pyrargyrite silver orthothioantimonite (R3c)
functional: LDA
remark: doubtful: it includes the strain energy of another functional's geometry
ΔH_f: -0.16 eV atom⁻¹
observed: formation enthalpy = -141 kJ/mol (298 K, EMF)

Sn2Ag3Co3 (Pmm2)
functional: PET-OMat-S (machine-learned potential)
remark: without LO-TO splitting
highest optical phonon frequency at Γ: 190 1/cm

cubic perovskite caesium cadmium fluoride (Pm-3m)
functional: GGA-PBEsol
V/N: 17.8 Å³ per atom

YAs (yttrium monoarsenide) (Fm-3m), at the lattice parameters of YSb
functional: r²SCAN
mean density of states in a window of roughly ±0.2 eV centred on E_F: 0.035 states/eV per atom

Al2SbI (P-6m2)
functional: rev-vdW-DF2
V/N: 33.2 Å³ per atom

MoW2Se6, two-dimensional crystal
functional: GGA-PBEsol
mean distance to the closest neighbouring atom: 2.521 Å
separation of the outermost nuclei along the surface normal: 3.349 Å
unit-cell edge length a: 3.272 Å
b: 17.00 Å
average Se-site bond length (3 nearest neighbors): 2.522 Å

ordered Hf0.5Ti0.5O2 (P-4m2)
functional: GW (G₀W₀@PBE)
calculated minimum direct band gap: 3.995 eV

TeMoSe6 (Pmm2)
functional: GGA-PBE
remark: without LO-TO splitting
highest optical phonon frequency at Γ: 393 1/cm

Al5In2 (R-3m), ε_[11-20] = -1.2%, uniaxial
functional: GGA-PBE
V/N: 19.9 Å³ per atom

CuBr2 (P-3m1)
functional: vdW-DF
V/N: 25.4 Å³ per atom
observed: CuBr2 (C2/m): volume = 25.58 Å³/atom (293 K, diffraction)

Na2NiF6 (Fm-3m)
functional: GGA-PBE
static relative permittivity: 25.0

ordered Ga0.5Al0.5As (P3m1), at 1.5 GPa
functional: PBE+D3(BJ)
directionally averaged hole effective mass (harmonic mean): 0.185 m_0

ordered Sn0.25Ge0.375Si0.375 (P3m1), at 8 GPa
functional: PET-OMAD-S (machine-learned potential)
V/N: 22.0 Å³ per atom

ordered Ge0.875Si0.125 (Amm2)
functional: GFN1-xTB (tight binding)
V/N: 24.0 Å³ per atom

Cu2CdSnSe4 (copper cadmium tin selenide) (I-42m), at the lattice parameters of Cu2ZnSnSe4
functional: GGA-PBEsol
mean distance to the closest neighbouring atom: 2.404 Å
average Cd-site bond length (4 nearest neighbors): 2.585 Å

Al8Co4Sc (I4/mmm), -0.8% (110) biaxial strain
functional: GGA-PBEsol
V/N: 13.4 Å³ per atom

IrNb2ZrSi4 (Pm)
functional: PET-OMat-S (machine-learned potential)
bulk modulus K: 171 GPa

Ni2CoMn (Pmmm), ε_[100] = -0.5%, uniaxial
functional: GGA-PBEsol
unit-cell edge length a: 2.449 Å
b: 3.515 Å
c: 4.939 Å
calculated density: 9.031 g/cc
mean distance to the closest neighbouring atom: 2.434 Å
minimum distance from Co to its nearest neighbors: 2.449 Å

cubic lead(II) zirconate
functional: PBE+U
G_Hill: 77.54 GPa
E_VRH: 199.5 GPa
second-order elastic constant C11: 292.3 GPa
second-order elastic constant C12: 87.69 GPa
second-order elastic constant C44: 64.33 GPa
observed: C11 = 180.3 GPa (cubic perovskite, single crystal, paraelectric phase, softened close to the antiferroelectric transition temperature, Brillouin light scattering), C44 = 62.6 GPa (cubic perovskite, single crystal, paraelectric phase, close to the antiferroelectric transition temperature, Brillouin light scattering)

ordered Ta0.375Nb0.625N (Pm)
functional: GGA-PBEsol
minimum distance from N to its nearest neighbors: 2.178 Å
maximum distance from N to its first-shell neighbors: 2.215 Å

BiSbO3 (R-3)
functional: GW (G₀W₀@PBE)
calculated E_gap: 2.86 eV

Sn3WO8 (Pmmm), +0.5% (100) biaxial strain
functional: PET-OMAD-S (machine-learned potential)
E(ε) − E(0): 0.521 meV per atom
mean in-plane stress (negative in compression): 1.378 GPa

ordered Mg0.5Zn0.5Se (R3m)
functional: AM05
calculated E_gap: 1.67 eV

ordered InSe0.5S0.5, two-dimensional crystal, +4.8% uniaxial strain along the shortest lattice vector
functional: GGA-PBE
E(ε) − E(0): 10.40 meV per atom
σ_2D (uniaxial, tensile positive): 2.108 N/m

W2NbCN2 (P3m1)
functional: PET-OMat-S (machine-learned potential)
V/N: 12.8 Å³ per atom

Zn2Ca3SrP4 (Amm2)
functional: PBE+D3(BJ)
remark: doubtful: the gap is so narrow that the bands may be inverted
directionally averaged hole effective mass (harmonic mean): 0.399 m_0

Co3Fe (Cmmm), ε_[001] = +1.5%, uniaxial
functional: GGA-PBEsol
unit-cell edge length a: 4.963 Å
b: 6.898 Å
c: 2.518 Å
calculated density: 8.963 g/cc
mean distance to the closest neighbouring atom: 2.469 Å
minimum distance from Fe to its nearest neighbors: 2.469 Å

YTaO4 (P-4m2)
functional: HSE06@PBE
calculated E_gap: 4.37 eV
observed: YTaO4 (P2/c): optical gap = 5.1 eV (at an unstated temperature, from absorption and luminescence, on a powder)

ZrAu2 (I4/mmm)
functional: GGA-PBEsol
mean density of states in a window of roughly ±0.2 eV centred on E_F: 0.545 states/eV per atom
mean carrier speed at the Fermi energy: 2.422 10⁵ m/s

O1-NiO2 (P-3m1), -0.5% biaxial strain in the (0001) plane
functional: LDA
E(ε) − E(0): 0.666 meV per atom
mean in-plane stress (negative in compression): -2.446 GPa

AlGaIn2Sb4 (I-4)
functional: PBE+D3
electron effective mass m*: 0.02 m_0

bunsenite (nickelous oxide), +1.5% (001) biaxial strain
functional: LDA (VWN)
remark: not the ground state
mean density of states in a window of roughly ±0.2 eV centred on E_F: 0.974 states/eV per atom
mean carrier speed at the Fermi energy: 4.041 10⁵ m/s
largest on-site spin moment: 0.000 Bohr magnetons
observed: unstrained NiO (rhombohedrally distorted rocksalt, antiferromagnetic, Fm-3m): ordered moment = 1.9 μB (for Ni, 7.7 K, neutron powder diffraction)